Calculated properties

We ran AM05 on MnCo2Al3 in P4/mmm, tetragonal and found that its ΔHf is -0.5 eV/atom.

We ran DFT (r2SCAN) on AgGaGeSe4 in I-4 and found that its calculated smallest direct gap is 1.689 eV. As measured, Ag0.5Ga0.5Ge0.5Se2 (alloy, I-42d) has a band gap of 1.86 eV.

We ran r2SCAN+D4 on LiBiS2 in R-3m, rhombohedral (+0.75% biaxial strain parallel to (0001)) and found that its volume per atom is 21 Å³/atom.

We ran PET-OMAD-S (machine-learned potential) on CdZn2SeTe2 in P2 (+1.2% uniaxial strain along [010]) and found that its lowest optical phonon frequency at Γ (imaginary shown as negative) is 26.67 cm-1.

When La3Y3Bi3Te2Se in Cm (at 4 GPa) is calculated with PET-MAD-S 1.6 (machine-learned potential), the lowest optical phonon frequency at Γ (imaginary shown as negative) is 40.24 cm-1.

When NiSc2SiO6 in R-3, rhombohedral is calculated with DFT (r2SCAN), the volume per atom is 10 Å³/atom.

When Cs2GeCl5Br in I4mm is calculated with PBEsol+D3, the ΔHf is -1.9 eV/atom.

We ran DFT (r2SCAN) on CaTi2O4-type magnesium aluminate (under uniaxial strain of +0.75% in the [100] direction) and found that its lowest optical phonon frequency at Γ (imaginary shown as negative) is 114.6 cm-1, its ε∞ (isotropic average) is 3.095 and its static refractive index n(0) averaged over directions is 1.759. Measurements on unstrained MgAl2O4 (Fd-3m) find an electronic permittivity of 2.77 (300 K, infrared reflectance). Measurements on unstrained MgAl2O4 (spinel, Fd-3m) find a refractive index of 1.719 (at 589 nm, artificial).

We ran DFT (r2SCAN) on Tl2SnPbS3 in Cm, monoclinic and found that its hole effective mass (harmonic mean over directions) is 0.237 m₀, its frequency of the highest optical mode at Γ in the computed cell is 260.4 cm-1 and its enthalpy of mixing ΔH_mix from the C2/m end members Tl2Pb2S3 and Tl2Sn2S3 is 0.709 meV atom⁻¹.

We ran hybrid DFT (HSE06) on TaV7W2Cr2 in I4mm, tetragonal and found that its volume per atom is 14 Å³/atom.

When Sr3Ga2SnGe in Imm2, orthorhombic is calculated with PET-OMAD-S (machine-learned potential), the volume per atom is 28 Å³/atom.

When RbGaIn2Cl6 in R3, rhombohedral is calculated with DFT-PBEsol (remark: doubtful), the electron effective mass is 2.09 m₀.

We ran DFT (r2SCAN) on ScNiAl2 in P4/mmm, tetragonal and found that its average DOS within approximately ±0.4 eV of the Fermi level is 0.648 states/eV per atom.

We ran DFT-PBEsol on HfMoZn4 in F-43m, cubic and found that its ΔHf is -0.2 eV/atom.

We ran DFT (r2SCAN) on Ti3MoC3N in R3m and found that its a is 3.043 angstrom, its c lattice constant is 29.92 angstrom, its density ρ is 6.013 g cm⁻³ and its ⟨dNN⟩ is 2.144 angstrom.

When ScGaAl2N4 in Cmmm, orthorhombic (-1% biaxial strain parallel to (100)) is calculated with PET-OMat-S (machine-learned potential), the directionally averaged lattice thermal conductivity κL at 300 K is 13.08 W m⁻¹ K⁻¹ and the average lattice thermal conductivity of the isotopically pure crystal at 300 K is 13.15 W m⁻¹ K⁻¹.

We ran BEEF-vdW on VIr7 in Fm-3m, cubic and found that its volume per atom is 14 Å³/atom.

We ran DFT (r2SCAN) on YScGaN3 in P3m1, trigonal (under uniaxial strain of +1.5% in the [1-100] direction) and found that its mean strain normal to the load axis is -0.450 %.

When HfCuGa in P-6m2 is calculated with optB88-vdW, the average DOS within approximately ±0.2 eV of the Fermi level is 0.332 states/eV per atom.

When MgCd2Zn4O7 in Cm, monoclinic is calculated with hybrid DFT (HSE06), the minimum first-shell distance around O is 2.067 angstrom and the largest O–ligand distance in the first coordination shell is 2.328 angstrom.

When Sr2PdPtO6 in P312, trigonal is calculated with DFT (r2SCAN), the ε(0) is 10.

When Cd5ZnSSe5 in R3, rhombohedral (+0.5% biaxial strain parallel to (0001)) is calculated with DFT (r2SCAN), the E_strain is 0.392 meV atom⁻¹ and the average in-plane stress (tensile positive) is 0.457 GPa.

We ran optB86b-vdW on CaCuRuGe2 in I-4m2 and found that its average DOS within approximately ±0.2 eV of the Fermi level is 0.592 states/eV per atom.

We ran DFT (r2SCAN) on Na2AgCuSe2 in P-6m2, hexagonal (remark: without LO-TO splitting) and found that its top zone-centre optical mode is 204 cm-1.

We ran SOGGA on SrHgSi in P63/mmc, hexagonal (+2.4% strain along [0001], no Poisson relaxation) and found that its lowest optical phonon frequency at Γ (imaginary shown as negative) is 48.86 cm-1.

When ordered Sr0.75Ca0.25O in Pm-3m, cubic (under uniaxial strain of -1% in the [001] direction) is calculated with LAK, the calculated VBM–CBM gap is 3.8 eV.

We ran DFT (LDA) on CoAlRuCu in I4/mmm, tetragonal and found that its average DOS within approximately ±0.4 eV of the Fermi level is 1.033 states/eV per atom, its spin polarization near the Fermi level is -21.46 % and its largest local spin magnetic moment μ_spin is 1.076 Bohr magnetons.

When Zr3Ir6Fe2Co in C2/m is calculated with WC, the average DOS within approximately ±0.4 eV of the Fermi level is 0.973 states/eV per atom, the spin polarization near the Fermi level is -22.61 % and the largest local spin magnetic moment μ_spin is 1.957 Bohr magnetons.

When modified-fluorite ruthenium dioxide is calculated with GFN1-xTB (tight binding) (remark: without LO-TO splitting), the top zone-centre optical mode is 501 cm-1. Measurements on RuO2 (rutile, P42/mnm) find a highest zone-centre phonon of 716 cm⁻¹ (single crystal, B2g, highest of Raman-active modes only, Raman scattering).

When ordered AlTe0.5Se0.5 in P-6m2, hexagonal is calculated with r2SCAN+D3(BJ), the ΔHf is -0.6 eV/atom.

We ran SG4 on ordered Sn0.25Si0.25Ge0.5 in P3m1, trigonal (under uniaxial strain of +4.5% in the [1-100] direction) (remark: doubtful: differences from other cells or methods may come from unequal k-meshes, smearings or other settings) and found that its lowest optical phonon frequency at Γ (imaginary shown as negative) is 31.94 cm-1.

When Ag2CdSiSeTe3 in Cm, monoclinic is calculated with DFT-PBEsol (remark: without LO-TO splitting), the top zone-centre optical mode is 367 cm-1.